{"compound": "LiLa3SiS7", "space_group": "P63", "method": "r²SCAN+rVV10", "cell volume per atom [Å3/atom]": 22}
{"compound": "copper(I) arsenide (Cu₃As)", "space_group": "P6₃/mmc, No. 194", "system": "(101̄0) surface", "method": "RPBE", "remark": "on (10−10), next to As and Cu, at a higher saddle than the lowest, with the bond at 1.72 Å", "transition-state energy E_TS for dissociative adsorption of O₂ with the RPBE functional [eV]": 0.33}
{"compound": "SrInNb₂O₆ (strontium indium niobium oxide)", "space_group": "Fm3̄m, No. 225", "system": "(110) surface", "method": "r2SCAN", "surface energy γ [J/m^2]": 0.9}
{"compound": "CsGdI₄ (cesium gadolinium iodide)", "space_group": "Pbcm, No. 57", "method": "an estimate of Ce³⁺'s light (PBEsol ΔSCF and a learned potential's force constants)", "estimated Stokes shift of the Ce³⁺ emission [eV]": 0.19, "estimated spectral width of each of the two luminescence bands of trivalent cerium at 300 K [meV]": 165}